Within PET-OMAD-S+D3(BJ) (machine-learned potential), ordered MgS₀.₅Se₀.₅ [R3̄m] is found to have a volume of 18.1 Å³/atom.
LaYTa₂O₈ [P2] was studied in PBEsol, where its volume equals 12.8 Å³/atom.
WIrGe [F-43m] was studied in HSE06, where its volume equals 17.1 Å³/atom.
Within SevenNet-l3i5 (machine-learned potential), K₂PCl₅ [I4mm] is found to have a volume of 29.3 Å³/atom.
Within PET-MAD-S 1.6 (machine-learned potential), CsKScBiTe4 [P2/m] is found to have a volume of 36.8 Å³/atom.
CrFeB₈ [P2/m] was studied in SOGGA, where its volume equals 7.1 Å³/atom.
B2 PdCu was studied in PBEsol, where its volume equals 13.0 Å³/atom. In the lab, it shows a volume of 13.34 Å³/atom (diffraction).
Within HISS, YPt2Au3 [Imm2] is found to have a volume of 18.5 Å³/atom.
Within HSE06, GdLuCo₂Si₂ [Imma] is found to have a volume of 17.0 Å³/atom.
Within PBEsol, HfZrN [Pmn2₁] is found to have a volume of 15.4 Å³/atom.
BaAg2SiSTe3 [Cm] was studied in BEEF-vdW, where its volume equals 31.7 Å³/atom.
Cd2Hg3SSe4 [R3m] was studied in r²SCAN, where its volume equals 28.5 Å³/atom.
Within HSE06, Cd₃ZnS₂Te₂ [P3m1] (external pressure of 4.5 GPa) is found to have a volume of 26.6 Å³/atom.
Within SevenNet-l3i5+D3(BJ) (machine-learned potential), LuScS₂BrCl [Pmm2] is found to have a volume of 24.9 Å³/atom.
V2Rh3 [Immm] (at 4 GPa) was studied in HSE06, where its volume equals 13.1 Å³/atom.
TiTaNb₂ [F4̄3m] was studied in HSE06, where its volume equals 17.7 Å³/atom.
YNi [Pm3̄m] was studied in MS-B86bl, where its volume equals 19.3 Å³/atom. In experiments on YNi (Pnma), the volume is 20.34 Å³/atom (diffraction).
Cs2SI2Cl2Br2 [Fmmm] was studied in r²SCAN, where its volume equals 35.8 Å³/atom.
Within PET-OMat-S (machine-learned potential), La₂P [Pnnm] is found to have a volume of 33.3 Å³/atom.
Within r²SCAN, YLaAgCu [F4̄3m] is found to have a volume of 24.4 Å³/atom.
La3AuCu2 [P4/mmm] was studied in r²SCAN, where its volume equals 25.2 Å³/atom.
Within PET-OMAD-S (machine-learned potential), Sc₂RuPt [P4/mmm] ((100) plane strained biaxially by +3%) is found to have a volume of 17.0 Å³/atom.
Sr₂AlNbO₆ [I4/m] was studied in r²SCAN (remark: doubtful), where its volume equals 11.8 Å³/atom.
CaPtP [P6₃/mmc] was studied in PET-OMat-S (machine-learned potential), where its volume equals 20.3 Å³/atom.